DFT results

1. zincblende magnesium telluride, +2.4% uniaxial strain along [110], other dimensions held: LC-ωPBE calculated band-gap energy 7.66 eV; vs experiment: unstrained MgTe (F-43m): band gap = 3.5 eV (quoted in the Experimental column of Table 1)
2. MgCdZn2Se2S2 (C2), -2.25% biaxial strain in the (001) plane, other dimensions held: mBJ calculated band-gap energy 3.24 eV
3. In2Bi2Se5 (P-3m1), -3% biaxial strain in the (0001) plane: r2SCAN+D3(BJ) calculated band-gap energy 0.00 eV
4. ZrVN2 (Pmma): DFT (LDA) calculated band-gap energy 0.00 eV
5. NiCu2 (I4/mmm), on the lattice of NiAu2: hybrid DFT (HSE06) calculated band-gap energy 0.00 eV
6. Pb2SnSTe2 (P3m1), -0.8% biaxial strain in the (0001) plane: DFT-PBEsol (remark: doubtful: the gap is so narrow that the bands may be crossed or inverted) calculated band-gap energy 0.10 eV
7. LaAlSe2 (Pmn21): hybrid DFT (HSE06) calculated band-gap energy 1.66 eV
8. Hg2OTe (Cm): DFT (r2SCAN) calculated band-gap energy 0.00 eV
9. Ti5Mo4Al (P4/mmm): hybrid DFT (HSE06) calculated band-gap energy 0.00 eV
10. ordered Mg0.75Cd0.25Se (R-3m): GW (G0W0 from r2SCAN) calculated band-gap energy 2.16 eV
11. calcium difluoride (CaF2) (P4_2/mnm): HSE06@PBE calculated band-gap energy 9.09 eV; vs experiment: CaF2 (Fm-3m): band gap = 12.6 eV
12. ordered Mg0.5Zn0.5Te (P-4m2): WC calculated band-gap energy 1.53 eV
13. Sr3OS2 (P-3m1): WC calculated band-gap energy 2.32 eV
14. Mg4BiSbAs2O12 (Amm2): hybrid DFT (HSE06) calculated band-gap energy 4.47 eV
15. Pb3SSe2 (C2/c): r2SCANh (remark: doubtful) calculated band-gap energy 0.86 eV
16. moissanite-6H (carborundum), +2% biaxial strain in the (11-20) plane: DFT-PBEsol calculated band-gap energy 1.70 eV; vs experiment: unstrained SiC (6H, P63mc): band gap = 2.86 eV (300 K)
17. V2MoSi2 (P4/mbm): rev-vdW-DF2 calculated band-gap energy 0.00 eV
18. matlockite-type bismuthyl chloride: rev-vdW-DF2 calculated band-gap energy 2.60 eV; vs experiment: band gap = 3.2 eV (indirect)
19. Be2SbN3 (Cmc21): DD-RSH-CAM calculated band-gap energy 3.57 eV
20. MgCd2S2Se (Imm2), at 1 GPa: DFT-PBEsol calculated band-gap energy 1.41 eV
21. Cu5InTe (P4/mmm): DFT-PBEsol calculated band-gap energy 0.00 eV
22. M'-type gadolinium orthotantalate, +2% biaxial strain in the (001) plane: hybrid DFT (HSE06) calculated band-gap energy 5.75 eV
23. Ru2B (Pnnm): DFT-PBEsol calculated band-gap energy 0.00 eV
24. YSc2AlN4 (R-3m), -1.6% biaxial strain in the (10-10) plane: r2SCAN+D3(BJ)-ATM calculated band-gap energy 0.46 eV